Compound; Symmetry; Theory; Result; experimental value
RuSiSm; P4/nmm; PBE; bulk modulus K 91 GPa; -
allabogdanite (Fe2P); Pnma; PBE; V/N 11 Å3/atom; Fe2P (P-62m): volume = 10.77 Å³/atom (diffraction)
orthorhombic AgAlO2; -; r2SCAN; "ρ_calc 5.44 g/cm³; energy relative to the most stable decomposition products 83 meV atom⁻¹; energy of cohesion 5.14 eV atom⁻¹"; -
AsCuMn; Amm2; r2SCAN; "ρ_calc 6.44 g/cm³; energy relative to the most stable decomposition products 201 meV atom⁻¹; energy of cohesion 3.43 eV atom⁻¹; density of states at the Fermi level 0.14 per eV per atom"; -
Tl2RhF6; I4/mmm; r2SCAN; formation energy -1.9 eV atom⁻¹; -
TlIrSe2; R-3m; r2SCAN+rVV10; net spin moment 0.0 Bohr magnetons per atom; -
Br3Cl2Sb; P63/mmc; r2SCAN+D4; net spin moment 0.0 Bohr magnetons per atom; -
MgCuP; Pnma; HSEsol; V/N 15 Å3/atom; -
Mn2As2O7; C2; PBE; "largest atom-resolved magnetic moment 4.11 μ_B; saturation magnetization 0.00 T; energy of the lowest non-ferromagnetic order relative to the ferromagnetic state -31 meV per magnetic atom"; -
MnP-type IrSi; Pnma; r2SCAN; formation energy -0.7 eV atom⁻¹; formation enthalpy = -133.89 kJ/mol, or -0.69383 eV/atom
inverse spinel Co2NiO4; Imma; HSE06; "largest atom-resolved magnetic moment 2.48 μ_B; saturation magnetization 0.35 T"; Co2NiO4 (spinel, Fd-3m): saturation moment per atom = 0.214 μB
BF4Li; I41/amd; r2SCAN; "ρ_calc 2.72 g/cm³; energy relative to the most stable decomposition products 31 meV atom⁻¹; energy of cohesion 5.02 eV atom⁻¹"; BF4Li (P3121): density = 1.967 g/cm³